Simulation summary

Q: What does r²SCAN give for AuTaF6 (P42/mcm)?
A: The formation energy is -2.70 eV per atom.

Q: What does vdW-DF give for CsRbO8BrCl (R3m) (remark: doubtful)?
A: The directional harmonic mean hole mass ⟨1/mh*⟩⁻¹ is 5.927 m_e.

Q: What does PBEsol give for Pt4Cu3 (R3) (-0.5% uniaxial strain along [1-100])?
A: The electronic DOS in a window of about ±0.2 eV centered on the Fermi energy is 0.806 states/eV per atom, the strain energy per atom is 0.304 meV per atom and the σ_uniaxial (tensile > 0) is -0.999 GPa.

Task: estimate the HISS result for FeMn2PtNi4 (Pmmm) (remark: not the ground state).
Answer: electronic DOS in a window of about ±0.2 eV centered on the Fermi energy 0.267 states/eV per atom, spin polarization ratio near the Fermi energy -17.80 % and maximum local spin moment 4.291 Bohr magnetons

Task: estimate the LDA result for Y2C3N6 (C2/m) (remark: doubtful: it includes the strain energy of another functional's geometry).
Answer: formation energy -1.01 eV per atom

Q: What does PBEsol give for AuBiTe (C2/c) (+1.6% biaxial strain in the (001) plane) (remark: doubtful: it relaxed to a cell whose proportions differ from the given one's by over 8%)?
A: The computed Eg is 0.00 eV.

Measurements on PdMn (P4/mmm) find a = 2.877, c = 3.585 Å (diffraction).
Q: What does PBEsol give for PdMn (P4/mmm)?
A: The calculated density is 9.609 g/cc, the avg. NN distance rNN is 2.671 Å, the cell parameter a is 2.773 Å, the cell length c is 3.626 Å and the mean distance between the palladium site and the 12 closest atoms is 2.705 Å.

Q: What does MACE-MPA-0 (machine-learned potential) give for B5N3As2 (Cm) (remark: doubtful: it relaxed to a cell whose proportions differ from the given one's by over 8%)?
A: The atomic volume is 8.7 Å^3/atom.

Task: estimate the r²SCAN result for MgCd4Te5 (R3m).
Answer: calculated density 5.283 g/cc, avg. NN distance rNN 2.826 Å, cell parameter a 4.627 Å, cell length c 56.56 Å and mean distance between the magnesium site and the 4 closest atoms 2.805 Å

Task: estimate the PET-MAD-S 1.6 (machine-learned potential) result for Ca4SnTe5 (I4/mmm).
Answer: B0 41 GPa

Q: What does r²SCAN give for TaBAsO (P4/nmm) (on the lattice of VBAsO)?
A: The electronic DOS in a window of about ±0.2 eV centered on the Fermi energy is 0.632 states/eV per atom.

Q: What does PET-OMat-S (machine-learned potential) give for CrFe3 (P-6m2)?
A: The Debye temperature ΘD from the average sound velocity is 501.9 K.

In the lab, HgGa2Se4 (I-4) shows a band gap of 1.95 eV.
Task: estimate the PBEsol+D3(BJ) result for defect chalcopyrite HgGa2Se4.
Answer: computed Eg 1.02 eV

Task: estimate the LDA result for VZr2Pt2S10 (P-3m1).
Answer: electronic DOS in a window of about ±0.4 eV centered on the Fermi energy 0.264 states/eV per atom, spin polarization ratio near the Fermi energy 55.53 % and maximum local spin moment 1.214 Bohr magnetons

In experiments on NaYO2 (R-3m), a = 3.405, c = 16.601 Å (powder XRD).
Task: estimate the PBEsol result for NaYO2 (R-3m).
Answer: calculated density 4.372 g/cc, avg. NN distance rNN 2.336 Å, cell parameter a 3.387 Å, cell length c 16.51 Å and mean distance between the yttrium site and the 6 closest atoms 2.275 Å

Q: What does PET-OMat-S (machine-learned potential) give for Fe6AlGaSi4 (P6/mmm)?
A: The formation energy is -0.32 eV per atom.